Calculated properties

crystal & space group & system & experiment & method & remark & result \\
\hline
trigonal SrNiSO₆ & P312, no. 149 & - & - & LDA & - & ΘD (elastic) 574.5 K \\
trigonal SnGe₆C & P3m1, no. 156 & +0.75% uniaxial strain along [0001] & - & r2SCAN & - & lowest zone-centre optic mode frequency (negative when imaginary) 45.70 cm^-1 \\
SrAu2ZnGa & I-4m2 & - & - & r2SCAN & - & c-axis resistivity–mean free path product 29.55 10⁻¹⁶ Ω m² \\
monoclinic Cu₂ZnSiS₃Te & Cm, no. 8 & - & - & HISS & - & average electron effective mass 0.26 m₀ \\
monoclinic Ag₂Cu₃ & C2/m, no. 12 & - & - & PBEsol & - & formation enthalpy 0.10 eV atom⁻¹ \\
CrGe & P213 & - & - & MS-PBEl & - & theoretical energy gap 0.00 eV \\
triclinic H₃BOF₄ & P-1, no. 2 & at 6 GPa & H3BOF4 (P-1) at ambient pressure: volume 9.84 Å³/atom (diffraction) & r²SCAN+D4 & - & volume per atom 7.4 Å³ per atom \\
BaBeGeO4 & Cm & - & - & MGGAC & - & theoretical minimum direct band gap 5.133 eV \\
rhombohedral ordered Cd₀.₅Hg₀.₅Se₀.₂₅Te₀.₇₅ & R3m, no. 160 & - & - & optB86b-vdW & doubtful: it includes the strain energy of another functional's geometry & formation enthalpy -0.25 eV atom⁻¹ \\
SiS2 & Pna21 & - & - & r2SCAN & - & εs 7.3 \\
Ca2Mg2SeS3 & Amm2 & - & - & HSE06 & - & volume per atom 23.0 Å³ per atom \\
rhombohedral PdInAu₂Sn₂ & R3m, no. 160 & - & - & r2SCAN & - & c-axis resistivity–mean free path product 13.39 10⁻¹⁶ Ω m² \\
trigonal VTiSn₂C₄ & P3m1, no. 156 & - & - & PET-OMat-S (machine-learned potential) & - & formation enthalpy 0.48 eV atom⁻¹ \\
SrAl4S7 & C2/c & +1% uniaxial strain along [010] & - & r2SCAN & - & longest Sr–neighbour distance in the first coordination sphere 3.390 Å; avg. transverse strain εT -0.193 % \\
tetragonal W₂SO₅ & P4mm, no. 99 & +1% biaxial strain in the (110) plane & - & MACE-MPA-0 (machine-learned potential) & doubtful: it relaxed to a cell whose proportions differ from the given one's by over 8% & ΔE vs. the undeformed cell -0.062 meV/atom; average in-plane stress (tensile positive) 1.188 GPa \\
cubic Nb₂CrRu & Fm-3m, no. 225 & - & - & r2SCAN & - & isotropic Poisson ratio (VRH) 0.321; polycrystalline longitudinal sound velocity 6.331 km/s; isotropic aggregate VS 3.248 km/s; ΘD (elastic) 436.8 K \\
tetragonal Zr₅Ru₃ & P4/mmm, no. 123 & -2.25% uniaxial strain along [110] & - & PBEsol & without LO-TO splitting & highest optical phonon frequency at Γ 247 cm^-1 \\
cubic Y₃GaN & Pm-3m, no. 221 & +0.8% uniaxial strain along [001] & - & r2SCAN & - & c-axis resistivity–mean free path product 21.98 10⁻¹⁶ Ω m²; ΔE vs. the undeformed cell 0.792 meV/atom; uniaxial stress (+ tensile, − compressive) 1.455 GPa \\
Pd2Si & P4/nmm & - & Pd2Si (P-62m): Debye temperature 337 K (calorimetric, low-temperature specific heat) & PBEsol & - & isotropic aggregate VS 2.529 km/s; ΘD (elastic) 349.0 K \\
orthorhombic YScN₂ & Pmmn, no. 59 & +0.75% biaxial strain in the (001) plane & - & PBEsol & - & ΔE vs. the undeformed cell 1.695 meV/atom; average in-plane stress (tensile positive) 3.068 GPa \\
SrGa2S4 & I422 & - & - & PET-MAD-S 1.6+D3(BJ) (machine-learned potential) & - & formation enthalpy -1.44 eV atom⁻¹ \\
anti-Ruddlesden-Popper Sr₄Sb₂O & - & - & - & r2SCAN & - & reciprocal of the direction-averaged inverse hole effective mass 0.316 m₀; Hill-averaged shear modulus GH 30.85 GPa; modulus of elasticity (Hill average) 75.35 GPa; elastic stiffness coefficient c11 94.69 GPa; elastic stiffness coefficient c12 21.07 GPa \\
cubic AlTe & F-43m, no. 216 & - & - & TASK & - & DOS within ~0.2 eV of EF 1.070 states/eV per atom; average Fermi velocity 4.578 10⁵ m/s \\
tetragonal FeAu₂Rh & I-4m2, no. 119 & at 4 GPa & - & HSE06 & - & lowest zone-centre optic mode frequency (negative when imaginary) 115.2 cm^-1 \\